{"formula": "TiTaSi2", "sg": "Immm", "case": "+3% (010) biaxial strain", "xc": "DFT (PBE)", "first-shell Si bond distance (max.) [Å]": 2.952, "perpendicular strain ε_⊥ along the (010) normal [%]": -3.209}
{"formula": "NiCuAl", "sg": "I4mm", "xc": "r2SCAN meta-GGA", "remark": "doubtful: it includes the strain energy of another functional's geometry", "heat of formation [eV atom⁻¹]": -0.4}
{"formula": "Al2Se3", "sg": "R3", "case": "+1.5% (0001) biaxial strain", "xc": "PBE+D4", "conduction-band effective mass [m₀]": 0.18}
{"formula": "Na2VOsO6", "sg": "R-3", "xc": "CHGNet 0.3.0 (machine-learned potential)", "cell volume per atom [Å3/atom]": 11}
{"formula": "Zr5AlSiC3", "sg": "R3m", "xc": "vdW-DF-C09", "heat of formation [eV atom⁻¹]": -0.9}
{"formula": "Sb4SeTe5", "sg": "C2/m", "xc": "PET-MAD-S 1.6+D3(BJ) (machine-learned potential)", "heat of formation [eV atom⁻¹]": -0.2}
{"formula": "CuAlTe2", "sg": "Amm2", "xc": "PBE+D3(BJ)", "heat of formation [eV atom⁻¹]": -0.1}
{"formula": "Sc2ZnPb", "sg": "P4/mmm", "xc": "r2SCAN meta-GGA", "electronic density of states near the Fermi level (within about 0.2 eV) [states/eV per atom]": 0.576, "average band velocity magnitude at E_F [10⁵ m/s]": 3.391}
{"formula": "KNbS3", "sg": "R3m", "case": "-1.5% uniaxial deformation along [0001]", "xc": "HSE06@PBE", "theoretical bandgap energy [eV]": 1.4}
{"formula": "NiAuMg2", "sg": "P4/mmm", "case": "-1% (110) biaxial strain", "xc": "PET-OMAD-S (machine-learned potential)", "remark": "doubtful: it relaxed to a cell whose proportions differ from the given one's by over 8%", "cell volume per atom [Å3/atom]": 15}
{"formula": "HfFe6Ge6-type LuMn6Sn6", "case": "FM", "xc": "DFT-LDA", "electronic density of states near the Fermi level (within about 0.4 eV) [states/eV per atom]": 0.643, "spin polarisation of the electronic states near the Fermi level [%]": -9.58, "maximum atom-resolved spin moment [μB]": 2.161, "measured": "LuMn6Sn6 (P6/mmm): ordered moment = 2.15 μB (for Mn, roughly, at 2 K, by neutron diffraction)"}
{"formula": "Na2HPO4", "sg": "P21", "case": "+0.5% uniaxial deformation along [010]", "xc": "DFT (PBEsol)", "strain energy [meV atom⁻¹]": 0.041, "σ (uniaxial, tension positive) [GPa]": 0.315}
{"formula": "CrMnO4", "sg": "Cmmm", "xc": "MACE-MPA-0 (machine-learned potential)", "remark": "without LO-TO splitting", "top zone-centre optical mode [cm⁻¹]": 638}
{"formula": "Cd5S4Se", "sg": "Immm", "xc": "DFT (PBE)", "heat of formation [eV atom⁻¹]": -0.5}
{"formula": "TiMo7", "sg": "P2/m", "case": "applied [100]–[010] shear of +3.6%", "xc": "EAM (force field)", "strain energy [meV atom⁻¹]": 7.050, "shear stress [GPa]": 3.942}
{"formula": "LiBaCl3", "sg": "Pm-3m", "xc": "DFT-LDA", "theoretical bandgap energy [eV]": 4.0}